Calculated properties

* L10 NiPt (P4/mmm), +3% shear strain between [001] and [100]: HSE06 (remark: doubtful: the cells may be in different spin or electronic states, so their differences needn't come from the stated change) total magnetic moment per atom 0.78 Bohr magnetons per atom; vs measured: unstrained Ni0.5Pt0.5 (alloy, Fm-3m): saturation moment per atom 0.22 μB (average moment per atom)
* Ba$_2$FeNbO$_6$ (#225): PBEsol total magnetic moment per atom 0.49 Bohr magnetons per atom
* CoPdAu2In (P3m1), +1% uniaxial strain along [0001]: PBEsol total magnetic moment per atom 0.00 Bohr magnetons per atom
* MnAu$_5$ (#65): HISS total magnetic moment per atom 0.80 Bohr magnetons per atom
* RuFe$_3$Al$_4$ (#123): r²SCAN (remark: doubtful: it relaxed to a cell whose proportions differ from the given one's by over 8%) total magnetic moment per atom 0.74 Bohr magnetons per atom
* Mn$_2$RuAuSb$_2$ (#115), uniaxially strained by +1% along [110]: r²SCAN total magnetic moment per atom 1.29 Bohr magnetons per atom
* TbTe (#225), -1% (110) biaxial strain: HSE06 total magnetic moment per atom 3.11 Bohr magnetons per atom
* Mn$_3$NbZn$_8$ (#156), pressure: 15 GPa: LDA (remark: doubtful: the result may owe much to the strain of another method's geometry) total magnetic moment per atom 0.59 Bohr magnetons per atom